HSE06 gives orthorhombic Ag1 O2 Pd1 in Pmna (remark: doubtful: a missing or small moment may come from starting with too little spin, or none) a formation energy of -0.19 eV per atom.
PET-OMat-S (machine-learned potential) gives orthorhombic Ag5 Ni1 in Cmmm a bulk modulus of 100 GPa.
r²SCAN predicts that tetragonal N2 Ru1 Sr2 in I4/mmm has a volume of 19.3 Å³ per atom.
HISS+SOC predicts that rhombohedral N8 Si3 Zr3 in R-3m (remark: without LO-TO splitting) has a highest zone-center phonon of 947 cm⁻¹.
Experimentally, LiAlGe (F-43m) has a volume of 17.81 Å³/atom (293 K, diffraction). revTPSS gives half-Heusler LiAlGe a volume of 17.8 Å³ per atom.
OFR2 gives tetragonal Rb2 Si1 Te4 Zn1 in I-42m a formation energy of -0.66 eV per atom.
HSE06 predicts that W4Cu3 in P6/mmm (on the lattice of Nb4Cu3) has a calculated band gap of 0.00 eV.
BEEF-vdW predicts that trigonal Ge1 In1 Te3 in P-31m has a formation energy of -0.19 eV per atom.